At the DFT-PBE level, LaScAl2O6 (P4/mmm, tetragonal) shows an electron band mass of 0.81 mₑ.
According to hybrid DFT (HSE06), In5AlAs4P2 (Pmm2, orthorhombic) has a calculated energy band gap of 1.0 eV.
According to DFT (r2SCAN), beryllium (P6_3/mmc, hexagonal) (biaxially strained by +1.6% in the (0001) plane) has a density of states within about 0.2 eV of the Fermi energy of 0.066 states/eV per atom and an average in-plane normal stress (+ tensile, − compressive) of 5.255 GPa.
At the DFT-PBE level, Sr2PbTi3O9 (P4/mmm, tetragonal) (biaxially strained by -1% in the (001) plane) shows a volume of 12 A^3/atom.
According to DFT-PBE, Sr2SnRuO6 (C2/m, monoclinic) has a density of states within about 0.2 eV of the Fermi energy of 0.494 states/eV per atom, a spin polarisation of the electronic states near the Fermi level of -99.78 % and a highest spin moment of any atom of 1.383 Bohr magnetons.
At the DFT-PBE level, La4AgHgCu2Sb8 (I-42m, tetragonal) (-3% uniaxial deformation along [001]) (remark: doubtful) shows a density of states within about 0.4 eV of the Fermi energy of 0.232 states/eV per atom and an elastic strain energy of 4.679 meV per atom.
Experimentally, GeTe (Fm-3m) has a volume of 27.16 Å³/atom (diffraction). According to DFT (r2SCAN), β-germanium(II) telluride has a volume of 27 A^3/atom.
At the r2SCAN+SOC level, WRu2Al (Fm-3m, cubic) (constrained to the NbRu2Al lattice) shows a density of states within about 0.2 eV of the Fermi energy of 1.060 states/eV per atom and a mean Fermi speed of 2.062 10⁵ m/s.
According to MACE-MPA-0 (machine-learned potential), In3N2Sb (Imm2, orthorhombic) has a K0 of 79 GPa.
At the DFT-PBE level, AlSc2N3 (Immm) (+0.5% uniaxial strain along [001]) shows a volume of 11 A^3/atom.
At the vdW-DF level, NbWSe3Te (P3m1) shows a volume of 26 A^3/atom.
At the DFT-PBE level, Fe3PdN (Pm-3m) (+2.4% biaxial strain in the (001) plane) shows a density of states within about 0.2 eV of the Fermi energy of 0.855 states/eV per atom, a spin polarisation of the electronic states near the Fermi level of -70.93 %, a highest spin moment of any atom of 2.715 Bohr magnetons and an average in-plane normal stress (+ tensile, − compressive) of 7.133 GPa.
According to PW91, rock-salt argentous fluoride has a mean Fermi speed of 2.015 10⁵ m/s.
According to DFT (LDA), Ga3AlN4 (Cm, monoclinic) (biaxially strained by +3% in the (100) plane) has a directional harmonic mean hole mass ⟨1/mh*⟩⁻¹ of 0.467 mₑ, an elastic strain energy of 26.11 meV per atom and an average in-plane normal stress (+ tensile, − compressive) of 12.10 GPa.
At the PET-OMAD-S (machine-learned potential) level, ZrTiC2 (Pmmn, orthorhombic) (remark: doubtful: it relaxed to a cell whose proportions differ from the given one's by over 8%; without LO-TO splitting) shows a top zone-centre optical mode of 799 cm-1.
According to GFN1-xTB (tight binding), HfTi3O8 (C222) (+2.4% uniaxial strain along [010]) has an elastic strain energy of 1.155 meV per atom and a stress along the uniaxial loading direction (positive for tension) of 1.444 GPa.